Calculated properties

With optB88-vdW, we obtain for tetragonal WSi₂ (space group I4/mmm) (remark: without LO-TO splitting) a maximum zone-center phonon frequency (no LO-TO splitting) of 425 cm⁻¹. Measurements on WSi2 (I4/mmm) find a highest zone-centre phonon of 450 cm⁻¹ (film, Raman scattering).
Calculations on HfAl (space group P6̄m2) with MACE-MPA-0 (machine-learned potential) yield a lowest optical phonon frequency at Γ (imaginary shown as negative) of 134.2 cm⁻¹.